CuCd₂GaS₄ (copper cadmium gallium sulfide) (space group Cm) | r²SCAN | lattice thermal conductivity in its best direction at 300 K by the Boltzmann equation in r2SCAN 3.08 W/(m K)
ZnNi₂O₃ (zinc nickel oxide) (space group P-3m1), temperature: 300 | r²SCAN (remark: without scattering by spins) | lattice thermal conductivity in its best direction at 300 K by the Boltzmann equation in r2SCAN 13.61 W/(m K) | mean lattice thermal conductivity with one isotope of each element at 300 K by the Boltzmann equation in r2SCAN 13.74 W/(m K) | lattice thermal conductivity along a at 300 K by the Boltzmann equation in r2SCAN 13.61 W/(m K) | lattice thermal conductivity along b at 300 K by the Boltzmann equation in r2SCAN 13.61 W/(m K) | lattice thermal conductivity along c at 300 K by the Boltzmann equation in r2SCAN 13.02 W/(m K)
AcHO (space group F-43m), temperature: 300 | r²SCAN | lattice thermal conductivity in its best direction at 300 K by the Boltzmann equation in r2SCAN 22.64 W/(m K) | mean lattice thermal conductivity with one isotope of each element at 300 K by the Boltzmann equation in r2SCAN 22.64 W/(m K) | share of the heat-carrying phonons' scattering that is by four-phonon collisions at 300 K by the Boltzmann equation in r2SCAN 6.1 % | free path beyond which half of the heat is carried at 300 K by the Boltzmann equation in r2SCAN 264.3 nm | lattice thermal conductivity along a at 300 K by the Boltzmann equation in r2SCAN 22.64 W/(m K) | lattice thermal conductivity along b at 300 K by the Boltzmann equation in r2SCAN 22.64 W/(m K)
In₂Cu₂Te₃I₂ (space group C2), temperature: 300 | r2SCAN+rVV10 | lattice thermal conductivity in its best direction at 300 K by the Boltzmann equation in r2SCAN 2.33 W/(m K) | mean lattice thermal conductivity with one isotope of each element at 300 K by the Boltzmann equation in r2SCAN 2.00 W/(m K) | share of the heat-carrying phonons' scattering that is by four-phonon collisions at 300 K by the Boltzmann equation in r2SCAN 13.0 % | free path beyond which half of the heat is carried at 300 K by the Boltzmann equation in r2SCAN 66.6 nm | lattice thermal conductivity along a at 300 K by the Boltzmann equation in r2SCAN 2.18 W/(m K) | lattice thermal conductivity along b at 300 K by the Boltzmann equation in r2SCAN 1.74 W/(m K)
Mg₆Ge₂C₃ (space group C2/m), temperature: 300 | r²SCAN | lattice thermal conductivity in its best direction at 300 K by the Boltzmann equation in r2SCAN 9.63 W/(m K) | mean lattice thermal conductivity with one isotope of each element at 300 K by the Boltzmann equation in r2SCAN 7.16 W/(m K) | share of the heat-carrying phonons' scattering that is by four-phonon collisions at 300 K by the Boltzmann equation in r2SCAN 7.5 % | free path beyond which half of the heat is carried at 300 K by the Boltzmann equation in r2SCAN 28.4 nm | lattice thermal conductivity along a at 300 K by the Boltzmann equation in r2SCAN 9.26 W/(m K) | lattice thermal conductivity along b at 300 K by the Boltzmann equation in r2SCAN 8.15 W/(m K)
B₂AsP (space group I-42d), temperature: 300 | r²SCAN | lattice thermal conductivity in its best direction at 300 K by the Boltzmann equation in r2SCAN 261.54 W/(m K) | mean lattice thermal conductivity with one isotope of each element at 300 K by the Boltzmann equation in r2SCAN 269.69 W/(m K) | share of the heat-carrying phonons' scattering that is by four-phonon collisions at 300 K by the Boltzmann equation in r2SCAN 3.2 % | free path beyond which half of the heat is carried at 300 K by the Boltzmann equation in r2SCAN 725.8 nm | lattice thermal conductivity along a at 300 K by the Boltzmann equation in r2SCAN 257.09 W/(m K) | lattice thermal conductivity along b at 300 K by the Boltzmann equation in r2SCAN 257.09 W/(m K)
PdPtS₂ (palladium platinum sulfide) (space group Pmmm), temperature: 300 | r²SCAN | lattice thermal conductivity in its best direction at 300 K by the Boltzmann equation in r2SCAN 67.93 W/(m K) | mean lattice thermal conductivity with one isotope of each element at 300 K by the Boltzmann equation in r2SCAN 55.44 W/(m K) | share of the heat-carrying phonons' scattering that is by four-phonon collisions at 300 K by the Boltzmann equation in r2SCAN 8.9 % | free path beyond which half of the heat is carried at 300 K by the Boltzmann equation in r2SCAN 146.4 nm | lattice thermal conductivity along a at 300 K by the Boltzmann equation in r2SCAN 43.63 W/(m K) | lattice thermal conductivity along b at 300 K by the Boltzmann equation in r2SCAN 67.93 W/(m K)
HgIn2Te4 (space group P-42c), temperature: 300 | r2SCAN+rVV10 | lattice thermal conductivity in its best direction at 300 K by the Boltzmann equation in r2SCAN 1.41 W/(m K) | mean lattice thermal conductivity with one isotope of each element at 300 K by the Boltzmann equation in r2SCAN 1.39 W/(m K) | share of the heat-carrying phonons' scattering that is by four-phonon collisions at 300 K by the Boltzmann equation in r2SCAN 18.9 % | free path beyond which half of the heat is carried at 300 K by the Boltzmann equation in r2SCAN 42.8 nm | lattice thermal conductivity along a at 300 K by the Boltzmann equation in r2SCAN 1.41 W/(m K) | lattice thermal conductivity along b at 300 K by the Boltzmann equation in r2SCAN 1.41 W/(m K)
Al₂GeO₅ (space group Pnma), temperature: 300 | r²SCAN | lattice thermal conductivity in its best direction at 300 K by the Boltzmann equation in r2SCAN 13.93 W/(m K) | mean lattice thermal conductivity with one isotope of each element at 300 K by the Boltzmann equation in r2SCAN 9.40 W/(m K) | share of the heat-carrying phonons' scattering that is by four-phonon collisions at 300 K by the Boltzmann equation in r2SCAN 19.3 % | free path beyond which half of the heat is carried at 300 K by the Boltzmann equation in r2SCAN 55.4 nm | lattice thermal conductivity along a at 300 K by the Boltzmann equation in r2SCAN 6.04 W/(m K) | lattice thermal conductivity along b at 300 K by the Boltzmann equation in r2SCAN 7.91 W/(m K)
KLiSi₂ (potassium lithium silicide) (space group I4₁/acd), temperature: 300 | r²SCAN | lattice thermal conductivity in its best direction at 300 K by the Boltzmann equation in r2SCAN 1.24 W/(m K) | mean lattice thermal conductivity with one isotope of each element at 300 K by the Boltzmann equation in r2SCAN 1.12 W/(m K) | share of the heat-carrying phonons' scattering that is by four-phonon collisions at 300 K by the Boltzmann equation in r2SCAN 12.0 % | free path beyond which half of the heat is carried at 300 K by the Boltzmann equation in r2SCAN 18.3 nm | lattice thermal conductivity along a at 300 K by the Boltzmann equation in r2SCAN 1.24 W/(m K) | lattice thermal conductivity along b at 300 K by the Boltzmann equation in r2SCAN 1.24 W/(m K)
Zn₂AuInTe₄ (zinc gold indium telluride) (space group I-42m), temperature: 300 | r²SCAN | lattice thermal conductivity in its best direction at 300 K by the Boltzmann equation in r2SCAN 1.13 W/(m K) | mean lattice thermal conductivity with one isotope of each element at 300 K by the Boltzmann equation in r2SCAN 1.04 W/(m K) | share of the heat-carrying phonons' scattering that is by four-phonon collisions at 300 K by the Boltzmann equation in r2SCAN 30.6 % | free path beyond which half of the heat is carried at 300 K by the Boltzmann equation in r2SCAN 15.0 nm | lattice thermal conductivity along a at 300 K by the Boltzmann equation in r2SCAN 1.13 W/(m K) | lattice thermal conductivity along b at 300 K by the Boltzmann equation in r2SCAN 1.13 W/(m K)
MgSc₂O₄ (magnesium scandium oxide) (space group Fd-3m) | r²SCAN | lattice thermal conductivity in its best direction at 300 K by the Boltzmann equation in r2SCAN 23.13 W/(m K) | ratio of the lattice thermal conductivity to the linear expansion at 300 K in r2SCAN 3.42 MW/m
NdYO₄ (space group Cm), temperature: 300 | r²SCAN | lattice thermal conductivity in its best direction at 300 K by the Boltzmann equation in r2SCAN 11.42 W/(m K) | mean lattice thermal conductivity with one isotope of each element at 300 K by the Boltzmann equation in r2SCAN 10.54 W/(m K) | share of the heat-carrying phonons' scattering that is by four-phonon collisions at 300 K by the Boltzmann equation in r2SCAN 4.6 % | free path beyond which half of the heat is carried at 300 K by the Boltzmann equation in r2SCAN 39.3 nm | lattice thermal conductivity along a at 300 K by the Boltzmann equation in r2SCAN 11.16 W/(m K) | lattice thermal conductivity along b at 300 K by the Boltzmann equation in r2SCAN 11.30 W/(m K)
Sc2SeS2 (space group Immm) | r²SCAN | lattice thermal conductivity in its best direction at 300 K by the Boltzmann equation in r2SCAN 12.58 W/(m K)
Nowotny–Juza ZnLiP, temperature: 300 | r²SCAN | lattice thermal conductivity in its best direction at 300 K by the Boltzmann equation in r2SCAN 9.09 W/(m K) | mean lattice thermal conductivity with one isotope of each element at 300 K by the Boltzmann equation in r2SCAN 9.30 W/(m K) | share of the heat-carrying phonons' scattering that is by four-phonon collisions at 300 K by the Boltzmann equation in r2SCAN 7.0 % | free path beyond which half of the heat is carried at 300 K by the Boltzmann equation in r2SCAN 133.3 nm | lattice thermal conductivity along a at 300 K by the Boltzmann equation in r2SCAN 9.09 W/(m K) | lattice thermal conductivity along b at 300 K by the Boltzmann equation in r2SCAN 9.09 W/(m K)
Ru-V-In compound Ru₂VIn (space group Fm-3m), temperature: 300 | r2SCAN+rVV10 (remark: without scattering by electrons) | lattice thermal conductivity in its best direction at 300 K by the Boltzmann equation in r2SCAN 12.20 W/(m K) | mean lattice thermal conductivity with one isotope of each element at 300 K by the Boltzmann equation in r2SCAN 12.64 W/(m K) | lattice thermal conductivity along a at 300 K by the Boltzmann equation in r2SCAN 12.20 W/(m K) | lattice thermal conductivity along b at 300 K by the Boltzmann equation in r2SCAN 12.20 W/(m K) | lattice thermal conductivity along c at 300 K by the Boltzmann equation in r2SCAN 12.20 W/(m K)
kyanite (Al₂SiO₅) (space group P-1), temperature: 300 | r²SCAN | lattice thermal conductivity in its best direction at 300 K by the Boltzmann equation in r2SCAN 26.75 W/(m K) | mean lattice thermal conductivity with one isotope of each element at 300 K by the Boltzmann equation in r2SCAN 23.35 W/(m K) | share of the heat-carrying phonons' scattering that is by four-phonon collisions at 300 K by the Boltzmann equation in r2SCAN 2.1 % | free path beyond which half of the heat is carried at 300 K by the Boltzmann equation in r2SCAN 86.8 nm | lattice thermal conductivity along a at 300 K by the Boltzmann equation in r2SCAN 21.54 W/(m K) | lattice thermal conductivity along b at 300 K by the Boltzmann equation in r2SCAN 24.16 W/(m K) [expt.: thermal conductivity 14.16 W/(m K) (kyanite, 293 K)]
wurtzite AlN, temperature: 300 | r²SCAN | lattice thermal conductivity in its best direction at 300 K by the Boltzmann equation in r2SCAN 349.59 W/(m K) | mean lattice thermal conductivity with one isotope of each element at 300 K by the Boltzmann equation in r2SCAN 337.31 W/(m K) | share of the heat-carrying phonons' scattering that is by four-phonon collisions at 300 K by the Boltzmann equation in r2SCAN 2.1 % | free path beyond which half of the heat is carried at 300 K by the Boltzmann equation in r2SCAN 272.9 nm | lattice thermal conductivity along a at 300 K by the Boltzmann equation in r2SCAN 349.59 W/(m K) | lattice thermal conductivity along b at 300 K by the Boltzmann equation in r2SCAN 349.59 W/(m K) [expt.: thermal conductivity 316 W/(m K) (single crystal, 295 K)]
SnMg₂SiN₄ (space group I-42m) | r²SCAN | lattice thermal conductivity in its best direction at 300 K by the Boltzmann equation in r2SCAN 53.08 W/(m K)
NaLaFe6Pd2Sb24 (space group R-3), temperature: 300 | r²SCAN | lattice thermal conductivity in its best direction at 300 K by the Boltzmann equation in r2SCAN 3.58 W/(m K) | mean lattice thermal conductivity with one isotope of each element at 300 K by the Boltzmann equation in r2SCAN 3.34 W/(m K) | share of the heat-carrying phonons' scattering that is by four-phonon collisions at 300 K by the Boltzmann equation in r2SCAN 9.0 % | free path beyond which half of the heat is carried at 300 K by the Boltzmann equation in r2SCAN 87.8 nm | lattice thermal conductivity along a at 300 K by the Boltzmann equation in r2SCAN 3.20 W/(m K) | lattice thermal conductivity along b at 300 K by the Boltzmann equation in r2SCAN 3.20 W/(m K)
Sn₂MgBaTe₂O₁₂ (space group P312), temperature: 300 | r²SCAN | lattice thermal conductivity in its best direction at 300 K by the Boltzmann equation in r2SCAN 6.34 W/(m K) | mean lattice thermal conductivity with one isotope of each element at 300 K by the Boltzmann equation in r2SCAN 5.16 W/(m K) | share of the heat-carrying phonons' scattering that is by four-phonon collisions at 300 K by the Boltzmann equation in r2SCAN 5.0 % | free path beyond which half of the heat is carried at 300 K by the Boltzmann equation in r2SCAN 22.0 nm | lattice thermal conductivity along a at 300 K by the Boltzmann equation in r2SCAN 6.34 W/(m K) | lattice thermal conductivity along b at 300 K by the Boltzmann equation in r2SCAN 6.34 W/(m K)
Mg₂ZnS₃ (magnesium zinc sulfide) (space group Cc) | r²SCAN | lattice thermal conductivity in its best direction at 300 K by the Boltzmann equation in r2SCAN 14.02 W/(m K)
Rb5AlO4 (space group Pca21) | r²SCAN | lattice thermal conductivity in its best direction at 300 K by the Boltzmann equation in r2SCAN 0.70 W/(m K)
CoAlO₃ (cobalt aluminum oxide) (space group R-3), temperature: 300, grain: 20 | r²SCAN | lattice thermal conductivity in its best direction at 300 K by the Boltzmann equation in r2SCAN 43.91 W/(m K) | mean lattice thermal conductivity with one isotope of each element at 300 K by the Boltzmann equation in r2SCAN 43.25 W/(m K) | share of the heat-carrying phonons' scattering that is by four-phonon collisions at 300 K by the Boltzmann equation in r2SCAN 1.8 % | free path beyond which half of the heat is carried at 300 K by the Boltzmann equation in r2SCAN 84.1 nm | lattice thermal conductivity along a at 300 K by the Boltzmann equation in r2SCAN 43.91 W/(m K) | lattice thermal conductivity along b at 300 K by the Boltzmann equation in r2SCAN 43.91 W/(m K)